Calculated properties

According to HSE06, 3R-silver indium oxide has a volume of 14.9 Å³ per atom. In experiments on it, the volume is 14.63 Å³/atom (diffraction).